1. MoWS₄ (P2₁/c), pressure: 5 GPa: PET-OMat-S (machine-learned potential) volume 16.8 Å³/atom
2. ZrC (zirconium monocarbide) (P6₃mc): PBE volume 16.4 Å³/atom; vs measured: ZrC (Fm-3m): volume 12.98 Å³/atom (298 K, diffraction)
3. HfNbSn₂O₈ (P-4m2): MACE-MPA-0 (machine-learned potential) volume 11.8 Å³/atom
4. siderite (ferrous carbonate): PET-OMat-S (machine-learned potential) (remark: not the ground state) volume 10.2 Å³/atom; vs measured: volume 9.77 Å³/atom (diffraction)
5. antifluorite Li2S (Fm-3m): PBE volume 15.5 Å³/atom; vs measured: volume 15.62 Å³/atom (diffraction)
6. awaruite (Ni₃Fe), under biaxial strain of -4.5% in the (001) plane: MEAM (force field) volume 10.7 Å³/atom; vs measured: unstrained Ni3Fe (Pm-3m): volume 11.14 Å³/atom (diffraction)
7. Sr₂TiPbO₆ (Amm2): PBE volume 14.5 Å³/atom
8. V₂CoNiSi₈ (R3m): PET-MAD-S 1.6 (machine-learned potential) volume 13.8 Å³/atom
9. GaBi (gallium bismuthide) (Pm-3m): PBE volume 25.8 Å³/atom
10. In₃P₂As (Pmm2), under biaxial strain of +1% in the (001) plane: r²SCAN volume 26.9 Å³/atom
11. La₂Zr₂O₇ (lanthanum zirconate) (Fd-3m): PBEsol volume 14.1 Å³/atom; vs measured: volume 14.35 Å³/atom (diffraction)
12. AgCaLaTeO₆ (F-43m): r²SCAN volume 14.0 Å³/atom
13. CdHgPBr (Pmm2), pressure: 8 GPa: SevenNet-l3i5 (machine-learned potential) volume 25.4 Å³/atom
14. B₂NP (R3m), under biaxial strain of -1% in the (0001) plane: GFN1-xTB (tight binding) volume 8.8 Å³/atom
15. MgCdZnO3 (P3m1): revPBE volume 14.1 Å³/atom
16. YIn₂Ga₉N₁₂ (P1): GFN1-xTB (tight binding) volume 13.4 Å³/atom